DFT results

- wurtzite BN, +2% equibiaxial strain in (10-10): GFN1-xTB (tight binding) E_strain 14.30 meV/atom, average in-plane stress (σxx + σyy)/2 (tensile > 0) 18.69 GPa
- O3SrTi (R3m, rhombohedral): PBE (remark: without LO-TO splitting) ω_max(Γ) 543 cm-1; vs expt.: O3SrTi (cubic perovskite, Pm-3m): highest zone-centre phonon = 544 cm⁻¹ (single crystal, 300 K, infrared ellipsometry)
- O4RuV (Cmmm, orthorhombic): r2SCAN D(E) averaged from about 0.2 eV below to about 0.2 eV above EF 0.510 states/eV per atom
- AlNi6Si (P4/mmm, tetragonal): MACE-MPA-0 (machine-learned potential) mean atomic volume 11 Å^3/atom
- AsP3 (Cm, monoclinic): rVV10 (remark: doubtful: the gap is so narrow that the bands may be crossed or inverted) theoretical energy gap 0.1 eV
- Pb3ZrTi2O9 (Pmm2), -1% biaxial strain in the (001) plane: PBEsol (remark: doubtful) mh* (harmonic average over directions) 0.500 m0
- WZ AlAs, ε_biax = -3% in the (10-10) plane, all other strains zero: PBE theoretical energy gap 1.5 eV; vs expt.: unstrained AlAs (phase not stated): band gap = 2.22 eV (77 K, indirect, excitonic gap, photoluminescence)
- FeMnNi5Pt (P4/mmm, tetragonal), ε_biax = -3% in the (100) plane, all other strains zero: PBEsol total magnetic moment per atom 1.2 Bohr magnetons per atom
- NiRu5Ta2Ti2 (P4mm, tetragonal), -1.2% [100] uniaxial strain: PBEsol lattice parameter c 14.85 Å, mass density 11.93 g/cm3, average distance from each atom to its closest neighbor 2.613 Å, shortest Ni–X distance (X in the first shell) 2.531 Å, largest Ni–ligand distance in the first coordination shell 3.122 Å, strain averaged over the two transverse directions 0.403 %
- ilmenite (FeO3Ti), +6.75% shear deformation between [1-100] and [0001]: PET-OMat-S (machine-learned potential) E_strain 5.609 meV/atom, σ_shear 2.691 GPa
- Al4HfO10Ti (Amm2, orthorhombic), +1.2% equibiaxial strain in (001): r2SCAN mean atomic volume 11 Å^3/atom
- B2 AlCo (Pm-3m, cubic): PBE bulk modulus 182 GPa; vs expt.: bulk modulus = 162 GPa (CsCl type)
- MoW4 (C2/m, monoclinic), ε_biax = +2.4% in the (100) plane, all other strains zero: PBEsol D(E) averaged from about 0.2 eV below to about 0.2 eV above EF 0.501 states/eV per atom, E_strain 37.97 meV/atom, average in-plane stress (σxx + σyy)/2 (tensile > 0) 15.54 GPa
- GeO2Sn (Cm, monoclinic): HSE06@PBE theoretical energy gap 2.4 eV
- GaAlP2 (R3m), -1.5% biaxial strain in the (11-20) plane: PBEsol mean atomic volume 20 Å^3/atom
- CdCu2O4Sn (I4mm, tetragonal), under 15 GPa: rev-vdW-DF2 D(E) averaged from about 0.2 eV below to about 0.2 eV above EF 0.384 states/eV per atom
- Al2AsIn2N5 (R3m, rhombohedral): PET-OMat-S (machine-learned potential) G_VRH 49.78 GPa, VRH-averaged elastic modulus E 132.2 GPa, elastic constant C11 202.8 GPa, elastic constant C12 110.3 GPa, elastic constant C13 83.23 GPa, elastic constant C33 194.2 GPa
- Al3InO6 (R3, rhombohedral), same cell size and shape as GaAl3O6: PBEsol εs 10
- CdPbTi2 (Pmmm, orthorhombic): WC (remark: without LO-TO splitting) ω_max(Γ) 230 cm-1
- MgSe2Zn (P-4m2, tetragonal), ε_biax = +1% in the (100) plane, all other strains zero: PET-MAD-S 1.6 (machine-learned potential) (remark: without LO-TO splitting) ω_max(Γ) 301 cm-1
- Sc4GaN5 (I4/mmm), on the lattice of Sc4InN5: r2SCAN lowest zone-center optical phonon frequency (negative if imaginary) -133.6 cm-1
- AlP2Sc (P3m1, trigonal): GW (G₀W₀@PBE) theoretical minimum direct band gap 2.710 eV
- GeSn (I-4m2, tetragonal), under 4 GPa: PBE D(E) averaged from about 0.2 eV below to about 0.2 eV above EF 0.424 states/eV per atom, mean Fermi speed 12.63 10⁵ m/s
- L10 AuNi: WC mean atomic volume 14 Å^3/atom
- Al2CuRh (P4/mmm, tetragonal): PBEsol (remark: without LO-TO splitting) ω_max(Γ) 371 cm-1
- CGe9 (Cm, monoclinic): PET-MAD-S 1.6 (machine-learned potential) mean atomic volume 20 Å^3/atom
- Br2OPbSn (Immm, orthorhombic): PBEsol mh* (harmonic average over directions) 0.654 m0
- RuO2 (P42/mnm), -2.4% biaxial strain in the (001) plane: PET-MAD-S 1.6 (machine-learned potential) E_strain 15.80 meV/atom, average in-plane stress (σxx + σyy)/2 (tensile > 0) -10.51 GPa
- CuGaSn (I4mm, tetragonal): PBE D(E) averaged from about 0.2 eV below to about 0.2 eV above EF 0.394 states/eV per atom, mean Fermi speed 11.37 10⁵ m/s
- SiGe5N8 (Pm): LAK (remark: doubtful) mh* (harmonic average over directions) 6.734 m0
- LaLiO6Ru2 (P4/mmm, tetragonal), under 10 GPa: PBE (remark: doubtful) total magnetic moment per atom 0.1 Bohr magnetons per atom
- BiSe4V (Cm, monoclinic), under 1 GPa: LDA total magnetic moment per atom 0.0 Bohr magnetons per atom